Calculated properties

Within r2SCAN, rhombohedral Lu3IrO (R-3c) is found to have a mean atomic volume of 18.7 Å3/atom. HfTiCo2B6 (C2/m) (at 10 GPa) was studied in r2SCAN, where its mean atomic volume equals 8.3 Å3/atom. orthorhombic Ga4PAsSb2 (Amm2) (pressure: 1 GPa) was studied in HSE06, where its mean atomic volume equals 24.7 Å3/atom. Within vdW-DF-C09, tetragonal K2HfTaO6 (P4/mmm) is found to have a mean atomic volume of 13.4 Å3/atom. orthorhombic PdTeSe (Pmn2_1) was studied in SCAN+rVV10, where its mean atomic volume equals 22.7 Å3/atom. Within HSE06, Al4SnSiTe2 (I-4) (-1% biaxial strain in the (001) plane) is found to have a mean atomic volume of 27.9 Å3/atom. Within PET-MAD-S 1.6 (machine-learned potential), hexagonal LaGe (P6_3/mmc) (NiAs-type input structure) is found to have a mean atomic volume of 31.3 Å3/atom. As measured, LaGe (Cmcm) has a volume of 26.46 Å³/atom (diffraction). Within PET-OMat-S+D3(BJ) (machine-learned potential), tetragonal OsO4 (I-42m) (pressure: 1 GPa) is found to have a mean atomic volume of 15.4 Å3/atom. Measurements on OsO4 (C2) at ambient pressure find a volume of 16.43 Å³/atom (diffraction).